DFT results

ScPt$_5$Pb$_2$ (#139) by r2SCAN meta-GGA → magnetization M 0.00 μ_B/atom
InAl3N4 (Cm), (010) surface by r2SCAN meta-GGA → surface energy per unit area 1.96 J/m²
(01$\bar{1}$5)-oriented Ba$_3$Ge$_2$H$_2$O$_6$ surface (#166) by band alignment in G0W0 (on r2SCAN's bands) (remark: the crystal distorts in a learned potential) → G0W0 ionization potential of the most stable surface 7.07 eV, E$_{vac}$ − E$_{CBM}$ (G0W0, most stable face) 0.47 eV
Ga4As2O9 (P-4n2) by r2SCAN meta-GGA → magnetization M 0.00 μ_B/atom
(111)-oriented CuNiSc$_4$S$_8$ surface (#216) by r2SCAN meta-GGA → surface energy per unit area 0.74 J/m²
Al2O3 (R-3) by r2SCAN meta-GGA → E$_f$ -3.12 eV atom⁻¹; vs expt.: Al2O3 (phase not stated): formation enthalpy = -1676 kJ/mol (298.15 K)
rhombohedral LaAlO3 (R-3c) by GGA-PBEsol → volume 10.8 Å³ per atom; vs expt.: volume = 11.05 Å³/atom (diffraction)
AgCrO$_4$ (#63) by r2SCAN+U → largest atomic magnetic moment 0.39 μ_B, spontaneous magnetization 0.00 T, energy by which FM order is favored over the best competing order -48 meV per magnetic atom
TaNi2Os (P4/mmm) by r2SCAN meta-GGA → D$_{calc}$ 15.54 g/cc, cohesive energy 6.55 eV atom⁻¹, density of states at the Fermi energy 0.705 per eV per atom
ThHfO$_4$ (#13) by r2SCAN meta-GGA → volume 13.6 Å³ per atom
MgBeAl$_2$Si$_2$N$_6$ (#4) by r2SCAN meta-GGA → B$_0$ 144 GPa
In$_3$W$_4$N$_6$ (#187) by r2SCAN+rVV10 → volume 12.7 Å³ per atom
(100)-oriented CoAlO$_3$ surface (#33), spin polarization neglected by r2SCAN meta-GGA → E$_{vac}$ − E$_{VBM}$ 6.98 eV
YBiO$_4$ (#15) by r2SCAN+rVV10 → magnetization M 0.00 μ_B/atom
Sc$_2$Se$_2$S (#70) by r2SCAN+rVV10 → average surface energy γ$_{avg}$ of the Wulff particle 0.66 J/m², Wulff area fraction of the main facet family 40 %, flatness of the crystal's equilibrium form 1.11, elongation of the crystal's equilibrium form 1.05, Wulff crystal sphericity 0.87, E$_f$ of a 5 nm nanoparticle -1.922 eV atom⁻¹
(100)-oriented BeWN$_2$ surface (#58) by r2SCAN meta-GGA → surface energy per unit area 1.57 J/m²
GaVO$_4$ (#12) by r2SCAN meta-GGA → B$_0$ 158 GPa
Hf$_{16}$Ni$_{31}$HgAl$_{16}$ (#119) by DFT-LDA → E$_f$ -0.64 eV atom⁻¹
BaTi$_{10}$Tc$_8$Ge$_2$ (#129) by r2SCAN meta-GGA → volume 17.6 Å³ per atom
NiCu$_2$In$_6$ (#164) by r2SCAN meta-GGA → D$_{calc}$ 7.95 g/cc, formation energy ΔE$_{cp}$ relative to the most competing phases -3 meV per atom, cohesive energy 3.10 eV atom⁻¹, density of states at the Fermi energy 0.32 per eV per atom
Ba$_3$Cu$_2$Sc$_2$O$_5$Te$_2$ (#139) by HSE06 hybrid DFT → theoretical E$_g$ 2.31 eV
In$_{32}$Sb$_2$Te$_{15}$S$_{31}$ (#1) by HSEsol → magnetization M 0.00 μ_B/atom
HfCoSi (Pnma) by r2SCAN meta-GGA → B$_0$ 181 GPa
BaAg$_2$GeS$_4$ (#23) by r2SCAN+rVV10 → D$_{calc}$ 4.93 g/cc, formation energy ΔE$_{cp}$ relative to the most competing phases -33 meV per atom, cohesive energy 4.05 eV atom⁻¹; vs expt.: BaAg2GeS4 (tetragonal, I-42m): density = 4.93 g/cm³ (calculated from X-ray cell)